Within DFT-r2SCAN, LiCu2Si (#225) (at 5 GPa) is found to have a cell volume per atom of 11.2 Å^3/atom. Experiment gives LiCu2Si (Fm-3m) at ambient pressure a volume of 12.04 Å³/atom (diffraction).

wurtzite MgTe (P63mc) (-1.5% biaxial strain in the (0001) plane) was studied in PBEsol+D3(BJ), where its energy relative to the unstrained structure equals 2.739 meV atom⁻¹ and its half-trace of the in-plane stress tensor (compression negative) equals -0.912 GPa.

Within DFT (LDA), Mg4Zn4S5Se3 (#156) is found to have a reciprocal of the direction-averaged inverse hole effective mass of 0.436 m₀.

K2SrSnTe4 (#121) was studied in DFT-r2SCAN, where its average electron effective mass equals 0.40 m₀.

Within DFT-PBEsol, Lu2MnNi3Ge4 (C222) is found to have a mass density of 9.515 g/cc, a mean NN distance of 2.454 Å, a lattice constant a of 5.555 Å, a lattice parameter b of 9.853 Å, a c of 5.557 Å and a mean interatomic distance between manganese and its 4 nearest neighbouring atoms of 2.305 Å.

Within DFT-PBEsol, Y4Bi3Sb (#65) is found to have a density of states within about 0.2 eV of the Fermi energy of 0.147 states/eV per atom, a Hill shear modulus of 34.10 GPa, a VRH Young's modulus of 86.25 GPa, a Poisson's ratio (Voigt–Reuss–Hill average) of 0.265, a longitudinal sound velocity vl (polycrystalline) of 3.727 km s⁻¹ and a polycrystalline transverse sound velocity of 2.109 km s⁻¹.

anatase-type zirconium oxide was studied in HSE06+BSE, where its binding energy E_bind of the lowest momentum-direct exciton equals 0.510 eV, its energy of the lowest optically active exciton equals 5.300 eV and its n_BSE(589 nm) equals 2.148. Experiment gives ZrO2 (phase not stated) a refractive index of 2.13.

Within DFT-PBEsol, Ti3Ru (#123) is found to have a phonon-limited in-plane resistivity ρab at 300 K of 31.78 μΩ cm, an e-ph resistivity at 300 K (I ∥ c) of 49.37 μΩ cm, an electron-phonon coupling parameter of 0.814 and an electronic MFP λe (T = 300 K) of 2.632 nm.